Calculated properties

r²SCAN+DMFT on the frontier bands at 600 K, paramagnetic gives YVO3 (Pnma) a calculated paramagnetic-state energy gap from dynamical mean-field theory applied to the frontier bands of 1.68 eV and a long-lived μ_loc (DMFT, frontier bands) of 2 μ_B. Measurements on it find a band gap of 1.7 eV (perovskite, single crystal, RIXS at O K edge). r²SCAN+DMFT on the frontier bands at 600 K, paramagnetic gives Hf1 O6 V2 (Pbcn) (bands: r2scan, kelvin: 600) a calculated paramagnetic-state energy gap from dynamical mean-field theory applied to the frontier bands of 1.52 eV and a long-lived μ_loc (DMFT, frontier bands) of 1 μ_B. r²SCAN+DMFT on the frontier bands at 600 K, paramagnetic gives O3 Sm1 V1 (Pnma) (remark: 4f levels left out; 4f moments left out) a calculated paramagnetic-state energy gap from dynamical mean-field theory applied to the frontier bands of 1.75 eV and a long-lived μ_loc (DMFT, frontier bands) of 2 μ_B.